Computed values

Task: estimate the DFT-r2SCAN result for K₄Si₅ (space group I4, no. 79).
Answer: volume 32.0 Å³ per atom

Experiment gives Cs2O (R-3m) a smallest direct gap of 2.2 eV (powder, 4.2 K, optical absorption).
Q: What does DFT-HSE06 give for Cs₂O (space group Fd3̄m, no. 227)?
A: The calculated least direct gap is 2.30 eV.

Q: What does r2SCAN+rVV10 give for LaPS (space group Pnma)?
A: The volume is 23.1 Å³ per atom.

Q: What does r2SCAN+rVV10 give for RbNi3AlO8 (space group Cm)?
A: The formation energy is -1.57 eV per atom.

In experiments on Fe2SiSe4 (olivine-type orthorhombic, Pnma), the band gap is 0.66 eV (diffuse reflectance spectroscopy).
Task: estimate the DFT-r2SCAN result for Fe₂SiSe₄ (space group P4̄2m, no. 111).
Answer: calculated least direct gap 0.88 eV

Task: estimate the r2SCAN+U result for Fe₂O₃(OH) (space group C2/m, no. 12).
Answer: formation energy -1.35 eV per atom

Q: What does DFT-PBE give for ErRuSi (space group Pnma, no. 62)?
A: The shear modulus is 55.5 GPa and the Young's modulus is 147 GPa.

Task: estimate the r2SCAN+rVV10 result for Cd₃P₂ (space group P4₂/nmc, no. 137).
Answer: shear modulus 25 GPa and Young's modulus 67 GPa

Q: What does an optimally tuned hybrid with spin-orbit coupling give for ordered CaGe₀.₅Si₀.₅N₂ (space group I4̄, no. 82)?
A: The calculated band gap is 5.48 eV.

Q: What does DFT-HSE06 give for Cs₄ZrSnBi₄ (space group I222, no. 23)?
A: The formation energy is -0.44 eV per atom.

Task: estimate the the filling of voids (a learned potential's choice of filling) result for murdochite-type Ni₆MnO₈.
Answer: Li atoms taken up per formula unit 1

Q: What does DFT-r2SCAN give for LaReN3 (space group Pm-3m)?
A: The formation energy is -0.91 eV per atom.

Task: estimate the r2SCAN+rVV10 result for Na₅TlSe₄ (space group I222, no. 23).
Answer: volume 27.4 Å³ per atom

Task: estimate the DFT-PBE result for LiTi₄Sn₃ (space group P6̄c2, no. 188).
Answer: magnetic moment 0.00 μB per atom

Task: estimate the r2SCAN+U result for Li₄Mn₃O₈ (space group R3̄m, no. 166).
Answer: calculated band gap 1.97 eV

Task: estimate the DFT-r2SCAN result for ZrNiGa (space group P6̄2m, no. 189).
Answer: density 7.82 g/cm³, cohesive energy 5.09 eV/atom and states at Fermi level 0.29 per eV per atom

Q: What does DFT-r2SCAN give for Ti₂Co₃Si (space group P6₃/mmc, no. 194)?
A: The density is 6.90 g/cm³, the energy above competing phases is 94 meV/atom, the cohesive energy is 5.20 eV/atom and the states at Fermi level is 0.89 per eV per atom.

Task: estimate the DFT-r2SCAN result for Sc₃Zr₁₅In₂ (space group Pm, no. 6).
Answer: density 6.19 g/cm³, energy above competing phases 25 meV/atom, cohesive energy 5.22 eV/atom and states at Fermi level 0.72 per eV per atom

Q: What does r2SCAN+D3 give for RbOH·H2O (space group Cm)?
A: The density is 2.94 g/cm³ and the energy above competing phases is -48 meV/atom.

Q: What does DFT-HSE06 give for Bi2O2(SeO3) (space group Cmc21)?
A: The calculated least direct gap is 4.13 eV.

Q: What does DFT-r2SCAN give for Rb₂Nb₂F₁₁ (space group I4/mmm, no. 139)?
A: The volume is 18.9 Å³ per atom.

Q: What does r2SCAN+rVV10 give for GeH₃AsO₆ (space group Pc, no. 7)?
A: The volume is 7.7 Å³ per atom.

Task: estimate the DFT-r2SCAN result for CsNaCr2As2 (space group P4/nmm) (remark: the magnetic order is undecided).
Answer: magnetic moment 1.33 μB per atom

Q: What does DFT-HSE06 give for Lu₂Ti₂O₅Se₂ (space group I4/mmm, no. 139)?
A: The calculated least direct gap is 1.25 eV.

Q: What does a learned potential, which relaxed it where DFT didn't give for Li₂EuLuO₄ (space group I4̄m2, no. 119)?
A: The volume, as a learned potential alone relaxes it is 12.68 Å³ per atom, the formation energy, as a learned potential alone relaxes it is -3.082 eV per atom and the energy above rivals, as a learned potential alone relaxes it is 55 meV per atom.

Measurements on BaS2 (C2/c) find a volume of 29.04 Å³/atom (diffraction).
Task: estimate the r2SCAN+rVV10, at 300 K with vibrations result for BaS2 (space group C2/c).
Answer: volume at 300 K with vibrations by r2SCAN 29.59 Å³ per atom

Q: What does DFT-PBE give for LiPt2Al4 (space group P4/mmm)?
A: The magnetic moment is 0.00 μB per atom.

Q: What does r2SCAN+U give for K2FeIO6 (space group P-3m1)?
A: The magnetic moment is 0.00 μB per atom.

Task: estimate the DFT-r2SCAN result for Li₄N₂(CN₂) (space group P4/mmm, no. 123).
Answer: formation energy -0.54 eV per atom

Task: estimate the r2SCAN+rVV10 result for Bi₃TeSe₂F₃ (space group Cm, no. 8).
Answer: volume 24.7 Å³ per atom

Task: estimate the DFT-PBEsol result for CaTi₂O₅ (space group C2/m, no. 12).
Answer: volume 11.2 Å³ per atom

Q: What does r2SCAN+U give for SrHf(BO₃)₂ (space group R3̄, no. 148)?
A: The density is 5.25 g/cm³ and the energy above competing phases is -19 meV/atom.